First-principles data

GAM predicts that Eu2H3Cl [P-3m1] has a V/N of 17.6 Å³/atom. DFT (PBEsol) gives intermetallic KGa6 [Pm-3m] (remark: without LO-TO splitting) a highest phonon wavenumber at q = 0 (without LO–TO splitting) of 350 cm^-1. DFT (r2SCAN) predicts that Sc2BiS [R-3m] has a DOS within ~0.2 eV of EF of 0.500 states/eV per atom, a mean Fermi velocity ⟨vF⟩ of 4.475 10⁵ m/s, an isotropic shear modulus μ (Hill approximation) of 47.70 GPa, a VRH-averaged elastic modulus E of 119.4 GPa, an elastic tensor component C11 of 132.0 GPa and an elastic tensor component C12 of 39.61 GPa. hybrid DFT (HSE06) gives pyrochlore-type indium disilicate ((001) plane strained biaxially by +2%) a V/N of 9.7 Å³/atom. Experimentally, unstrained In2Si2O7 (C2/m) has a volume of 11.89 Å³/atom (300 K, diffraction). BEEF-vdW predicts that palladium cadmium antimonide (Pd5CdSb) [P4/mmm] (at the lattice parameters of Pd5InSb) has a DOS within ~0.2 eV of EF of 0.341 states/eV per atom. DFT (r2SCAN) gives tungsten palladium nickel germanide (WPdNi2Ge2) [P4mm] (shear strain of +3.38% between the [110] and [001] directions) a computed band gap of 0.00 eV. DFT (PBEsol) predicts that TaCoNiTi [F-43m] has a computed band gap of 0.00 eV. DFT (PBEsol) predicts that LiAgIn2Se4 [Aem2] has an E_form of -0.57 eV per atom. DFT (PBEsol) gives strontium iron tantalum oxide (Sr2FeTaO6) [P4/mmm] ((001) plane strained biaxially by +1%) a V/N of 12.5 Å³/atom. In the lab, unstrained Sr2FeTaO6 (P21/c) shows a volume of 12.57 Å³/atom (diffraction). DFT (PBEsol) predicts that intermetallic CoNi3Al4 [P4/mmm] has an E_form of -0.65 eV per atom. DFT (r2SCAN) predicts that tungsten zinc silicide (WZnSi2) [I-4m2] has a computed band gap of 0.00 eV. hybrid DFT (HSE06) gives calcium nickel bromide (CaNiBr6) [R-3] an E_form of -0.93 eV per atom.